Calculated properties

SevenNet-l3i5 (machine-learned potential) predicts that Al2Cu in #139 (at 6 GPa) (remark: without LO-TO splitting) has a highest Γ-point phonon frequency of 337 1/cm.
GGA-PBE gives InGa2AlO6 in #8 (-0.8% biaxial strain in the (001) plane) an effective mass of electrons of 0.26 m_e.
GGA-PBEsol predicts that Ta3NbC4 in #65 has an enthalpy of formation of -0.67 eV per atom.
GLLB-SC predicts that K2SnCl6 in Fm-3m (at 1 GPa) has an effective mass of electrons of 0.48 m_e.
PET-MAD-S 1.6 (machine-learned potential) predicts that a sheet of Mo2SeS3 (+2.4% uniaxial strain along a shortest lattice vector, other dimensions held) has an E(ε) − E(0) of 6.454 meV/atom and a uniaxial stress as force per unit width (positive for tension) of 2.809 N/m.
PBE+U predicts that RbNiV2O7 in #13 has a magnetic moment of 0.09 Bohr magnetons per atom.
PW91 gives PtAl2 in I4/mmm a computed bandgap of 0.00 eV. In the lab, PtAl2 (Fm-3m) shows a band gap of 0 eV (a metal, no gap).
LDA gives LiBaF3 in #221 (+3% shear strain between [110] and [001]) a computed bandgap of 6.52 eV. Experiment gives unstrained LiBaF3 (Pm-3m) an optical gap of 10.08 eV (single crystal, VUV absorption edge).